| Formula | Symmetry | System | Theory | Remark | Result | experimental value |
|---|---|---|---|---|---|---|
| trigonal Zn6P3I2Br | P31m, trigonal | - | r2SCAN meta-GGA | - | formation energy from the elements -0.47 eV/atom | - |
| trigonal lithium thiogallate (10-10) surface | P-3m1, trigonal | slab thickness = 15.3 Å | HSE06@PBE | - | calculated direct gap E_g,dir 2.417 eV | bulk LiGaS2 (orthorhombic Pna21): band gap = 4.15 eV (single crystal, optical absorption) |
| cubic ordered CdSe0.75S0.25 | Pm-3m, cubic | - | DFT (PBE) | - | density 6.493 g/cm³; average nearest-neighbour interatomic distance 2.843 angstrom; unit cell dimension a 5.686 angstrom; mean interatomic distance between sulfur and its 6 nearest neighbouring atoms 2.843 angstrom; mean interatomic distance between selenium and its 6 nearest neighbouring atoms 2.843 angstrom | - |
| hexagonal Al5BaO9 | P63/mmc, hexagonal | substitutional sulfur on the oxygen site (site 1 of 3), 1 in every 18 substituted | DFT (PBE) | - | unit cell dimension a 5.719 angstrom; c 14.16 angstrom; avg. dopant–NN distance (2 neighbors) 2.251 angstrom; relative change in volume per atom 5.423 % | - |
| rhombohedral ordered Ta0.5Nb0.5C | R-3m, rhombohedral | neutral tantalum vacancy, 28-atom cell, μ_i = μ_i(pure element) | DFT (PBEsol) | - | defect formation enthalpy ΔH_f 4.56 eV | - |
| cubic PtNa2H6 (110) surface | Fm-3m, cubic | slab thickness = 7.7 Å | HSE06@PBE | - | electron affinity 2.21 eV | - |
| monoclinic ordered Ta0.5Nb0.5As1.5P0.5 | Cm, monoclinic | - | DFT-LDA | doubtful: it includes the strain energy of another functional's geometry | formation energy from the elements -0.59 eV/atom | - |
| orthorhombic nickel monosilicide | Pmmn, orthorhombic | - | AM05 | - | calculated E_gap 0.00 eV | NiSi (Pnma): band gap = 0 eV (metallic, no gap) |
| FeCoNi | I4mm | - | DFT (PBEsol) | - | formation energy from the elements 0.01 eV/atom | - |
| Al2AsN | P-4m2 | - | DFT (PBEsol) | - | unit cell dimension a 3.510 angstrom; c 5.060 angstrom; density 3.806 g/cm³; average nearest-neighbour interatomic distance 2.081 angstrom; mean interatomic distance between aluminum and its 2 nearest neighbouring atoms 1.980 angstrom | - |
| FeB-type titanium monosilicide | Pnma, orthorhombic | substitutional tin on the silicon site, 1 in every 16 substituted | r2SCAN meta-GGA | - | electronic density of states near the Fermi level (within about 0.4 eV) 0.388 states/eV per atom | - |
| wurtzite zinc oxide (10-10) surface | P63mc, hexagonal | slab thickness = 8.5 Å | DFT-LDA | - | ionisation energy 6.10 eV | ionisation energy = 8 eV ((10-10) face) |